Computed values

DD-RSH-CAM gives rhombohedral Rb<sub>3</sub>K<sub>2</sub>LiBi<sub>2</sub> [R-3m] a theoretical energy band gap of 0.81 eV.
rev-vdW-DF2 gives monoclinic AlVSe<sub>4</sub> [P2/m] a mean distance between the vanadium site and the 6 closest atoms of 2.492 angstrom.
DFT (r2SCAN) gives rhombohedral Cd<sub>3</sub>ZnS<sub>4</sub> [R-3m] (P = 8 GPa) a lattice constant a of 3.685 angstrom, a unit-cell edge length c of 36.43 angstrom, a mass per unit volume of 6.173 g cm⁻³, an average nearest-neighbor distance of 2.595 angstrom, a minimum first-shell distance around Zn of 2.515 angstrom and a longest Zn–X distance (X = first-shell neighbor) of 2.515 angstrom.
rVV10 gives NpSi2 [C2/c] (+3% biaxial strain in the (010) plane) a mean density of states in a window of roughly ±0.4 eV centred on E<sub>F</sub> of 1.477 states/eV per atom and a maximum spin magnetic moment on a single atom of 3.371 Bohr magnetons.
MACE-MPA-0 (machine-learned potential) predicts that Pd5Zn3 [Cmmm] (remark: without LO-TO splitting) has a highest-frequency Γ mode without LO–TO splitting of 210 1/cm.
hybrid DFT (HSE06) gives tetragonal FePt<sub>2</sub>Ni [P4/mmm] (applied [110]–[001] shear of +2.25%) a net spin moment of 1.41 μB per atom.
r2SCAN+D3(BJ) predicts that orthorhombic CuC<sub>2</sub>N<sub>3</sub> (copper(I) dicyanamide) [Cmcm] (ε_[001] = -2%, uniaxial) (remark: doubtful) has a hole conductivity effective mass (directional harmonic mean) of 1.272 m₀.
DFT-LDA predicts that hexagonal Sr<sub>2</sub>NiCuAs<sub>2</sub> [P-6m2] has a mean density of states in a window of roughly ±0.2 eV centred on E<sub>F</sub> of 0.456 states/eV per atom.
r2SCAN+D3(BJ) predicts that monoclinic C<sub>4</sub>H<sub>4</sub>N<sub>8</sub> [P2<sub>1</sub>/c] (P = 6 GPa) has an average volume per atom of 8.2 A^3/atom. Experiment gives C4H4N8 (P21/c) at ambient pressure a volume of 10.39 Å³/atom (93 K, diffraction).
SG4 gives triclinic C<sub>6</sub>H<sub>6</sub>N<sub>2</sub>O<sub>2</sub>S [P-1] an electron effective mass of 2.54 m₀.
hybrid DFT (HSE06) predicts that triclinic CsRbCd<sub>2</sub>SbAs [P1] has a formation energy from the elements of -0.47 eV per atom.
DFT (r2SCAN) predicts that orthorhombic PdAu [Imma] has a mass per unit volume of 15.52 g cm⁻³, an average nearest-neighbor distance of 2.841 angstrom, a lattice constant a of 5.695 angstrom, a unit-cell edge length b of 8.024 angstrom and a unit-cell edge length c of 5.683 angstrom.
DFT (r2SCAN) predicts that tetragonal IrPtNi<sub>3</sub>Al<sub>5</sub> [P4mm] has a lattice constant a of 2.912 angstrom, a unit-cell edge length c of 14.89 angstrom, a mass per unit volume of 9.183 g cm⁻³ and an average nearest-neighbor distance of 2.525 angstrom.
N12 predicts that Cu2CdTiTe4 [I-42m] has a formation energy from the elements of -0.23 eV per atom.
DFT (PBEsol) gives tetragonal MgTiO<sub>3</sub> (magnesium metatitanate) [P4mm] a formation energy from the elements of -2.83 eV per atom. When MgTiO3 (R-3) is measured, the formation enthalpy is -1571.8 kJ/mol (298 K).
DFT (r2SCAN) predicts that B5N4As [Imm2] has an average volume per atom of 7.3 A^3/atom.
DFT (PBEsol) predicts that keatite (SiO2) [P43212] (-3% uniaxial strain along [110]) has an average volume per atom of 14.4 A^3/atom. Experiment gives unstrained SiO2 (P43212) a volume of 13.22 Å³/atom (293 K, diffraction).
vdW-DF-C09 gives tetragonal LaAuGa<sub>2</sub>Al<sub>4</sub> [P4/mmm] an average volume per atom of 19.5 A^3/atom.
DD-PBE0 predicts that HgTl2PbBr4 [C2/m] (-1% biaxial strain in the (100) plane) has a theoretical energy band gap of 2.63 eV.
DFT (PBEsol) predicts that orthorhombic SnSe<sub>2</sub> (tin(IV) selenide) [Pbca] has an elastic Debye temperature θ<sub>D</sub> of 87.55 K. In the lab, SnSe2 (1T, CdI2-type, P-3m1) shows a Debye temperature of 180 K (powder, calorimetric, low-temperature heat capacity).
r2SCAN+rVV10 gives monoclinic MoBr<sub>4</sub> (molybdenum tetrabromide) [C2/m] (ε_[001] = +1.6%, uniaxial) a net spin moment of 0.20 μB per atom.
r2SCAN+SOC predicts that tetragonal CrPt<sub>2</sub>In [P4/mmm] has a maximum spin magnetic moment on a single atom of 3.754 Bohr magnetons and a largest absolute orbital contribution to an atom's magnetic moment of 0.037 Bohr magnetons.
DFT (r2SCAN) gives monoclinic CsKLaBiSe<sub>4</sub> [P2/m] a theoretical energy band gap of 2.09 eV.
hybrid DFT (HSE06) gives Hf4Ti2SiGe3 [Amm2] (+2.4% uniaxial strain along [100], other dimensions held) a mean density of states in a window of roughly ±0.2 eV centred on E<sub>F</sub> of 0.584 states/eV per atom, an energy relative to the unstrained structure of 7.549 meV/atom and a uniaxial tensile stress (negative in compression) of 5.458 GPa.
rev-vdW-DF2 gives monoclinic Mo<sub>2</sub>WTe<sub>6</sub> [C2/m] an average volume per atom of 26.2 A^3/atom.
hybrid DFT (HSE06) predicts that monoclinic In<sub>2</sub>BPAs<sub>2</sub> [Pm] has a mean density of states in a window of roughly ±0.4 eV centred on E<sub>F</sub> of 0.040 states/eV per atom.
DFT (PBEsol) predicts that tetragonal Sc<sub>4</sub>RuFe [I422] (P = 4 GPa) has a bulk modulus B<sub>0</sub> of 113 GPa.
PBEsol+DMFT predicts that monoclinic Sc<sub>4</sub>Mn<sub>2</sub>Fe<sub>2</sub>Si<sub>3</sub>Ge [Pm] ((010) in-plane biaxial strain of -1.5%) has a largest paramagnetic-state d-shell local moment at long times of 2.659 Bohr magnetons and a largest equal-time local magnetic moment of any d shell of 3.068 Bohr magnetons.
hybrid DFT (HSE06) predicts that tetragonal Ba<sub>4</sub>Zr<sub>3</sub>O<sub>10</sub> [I4/mmm] (P = 8 GPa) has a theoretical energy band gap of 4.81 eV.
HSE06+D3(BJ) gives triclinic C<sub>16</sub>H<sub>15</sub> [P-1] (P = 2 GPa) (remark: doubtful: the cell isn't fully relaxed) a theoretical lowest direct bandgap of 1.764 eV.
DFT (r2SCAN) gives Ge2SiN4 [I-42d] (+2% uniaxial strain along [001]) an average volume per atom of 10.7 A^3/atom.
PET-OMat-S (machine-learned potential) predicts that Mn3Al5 [P4/mmm] has a formation energy from the elements of -0.23 eV per atom.